Simulation summary

[DFT (r2SCAN)] Mg2AsP7 (P1, No. 1), biaxially strained by +1% in the (001) plane: volume = 20.5 Å³ per atom
[spline MEAM (force field)] A15 W: volume = 15.9 Å³ per atom [lab value: volume = 16.42 Å³/atom (diffraction)]
[DFT-PBEsol] In3Al2P3As2 (R3m, No. 160), pressurized to 6 GPa: volume = 22.6 Å³ per atom
[PET-MAD-S 1.6 (machine-learned potential)] TiMo5CuAg intermetallic (Pmm2, No. 25): volume = 15.1 Å³ per atom
[SevenNet-l3i5+D3(BJ) (machine-learned potential)] LiSeO3F (C2/m, No. 12): volume = 13.9 Å³ per atom
[DFT (r2SCAN)] HgZn2SSe2 (Imm2): volume = 23.7 Å³ per atom
[DFT-PBEsol] Mg2Ge (Pnma): volume = 19.9 Å³ per atom
[B3LYP] lithium indium gallium selenide (Li2InGaSe4) (I-4, No. 82), pressurized to 3 GPa: volume = 24.0 Å³ per atom
[DFT-PBEsol] YAlAs2 (P3m1): volume = 27.8 Å³ per atom
[Stillinger-Weber (force field)] Zn2Cd2SSe2Te (P1, No. 1): volume = 25.8 Å³ per atom
[DFT-PBEsol] HfSiC2 (P3m1, No. 156), +0.5% [0001] uniaxial strain: volume = 13.1 Å³ per atom
[DFT (r2SCAN)] Cs2TaOBr5 (I4mm): volume = 34.9 Å³ per atom
[r2SCAN+SOC] strontium rhodium germanide (SrRhGe3) (I4mm, No. 107), pressurized to 10 GPa: volume = 18.4 Å³ per atom
[MACE-MPA-0 (machine-learned potential)] white tin (Sn), biaxially strained by -0.8% in the (100) plane: volume = 28.2 Å³ per atom [lab value: unstrained Sn (I41/amd): volume = 27.05 Å³/atom (diffraction)]
[hybrid DFT (HSE06)] lead cadmium sulfide (Pb5CdS6) (P-3m1, No. 164): volume = 25.4 Å³ per atom
[DFT (r2SCAN)] sodium tin arsenide (Na2SnAs2) (P-3m1, No. 164): volume = 24.1 Å³ per atom
[DFT-PBEsol] Cu2Ga2TeS3 (C2, No. 5): volume = 20.2 Å³ per atom
[SevenNet-l3i5 (machine-learned potential)] zirconium niobium molybdenum nitride (ZrNbMoN3) (P-3m1, No. 164): volume = 11.0 Å³ per atom
[r2SCAN+D4] AlSbO4 (P3121): volume = 14.9 Å³ per atom
[r2SCAN+rVV10] CdMg2Zn2STe4 (Cm, No. 8): volume = 29.3 Å³ per atom
[GFN1-xTB (tight binding)] B2NP (Pmn2_1, No. 31), pressurized to 9 GPa: volume = 8.5 Å³ per atom
[SCAN+rVV10] NbNiPd intermetallic (I4mm, No. 107): volume = 14.2 Å³ per atom
[optPBE-vdW] HgZn4S4Se (Imm2): volume = 22.4 Å³ per atom
[AM05] delta′-NbN (P63/mmc): volume = 10.5 Å³ per atom [lab value: volume = 10.55 Å³/atom (diffraction)]
[DFT-PBEsol] silver tantalum oxide (AgTaO3) (R-3c, No. 167): volume = 12.0 Å³ per atom [lab value: AgTaO3 (R3c): volume = 12.10 Å³/atom (diffraction)]
[MACE-MPA-0 (machine-learned potential)] FePSe (Pmn21) (remark: doubtful: it relaxed to a cell whose proportions differ from the given one's by over 8%): volume = 14.2 Å³ per atom
[DFT-PBEsol] LiNbO3-type ZnGeO3 (R3c): volume = 9.6 Å³ per atom
[PET-OMAD-S (machine-learned potential)] InSbTe2 (Cm, No. 8): volume = 31.4 Å³ per atom
[DFT-PBEsol] NbS (P-6m2): volume = 15.1 Å³ per atom [lab value: volume = 15.55 Å³/atom (diffraction)]
[DFT-PBEsol] V4Rh (I4/m): volume = 12.9 Å³ per atom
[DFT (LDA)] Cu2Sb-type MnAlGe (P4/nmm, No. 129), biaxially strained by +1% in the (110) plane: volume = 14.1 Å³ per atom [lab value: unstrained MnAlGe (P4/nmm): volume = 15.15 Å³/atom (diffraction)]
[DFT (r2SCAN)] nickel arsenide (Ni2As) (P4/nmm, No. 129): volume = 12.4 Å³ per atom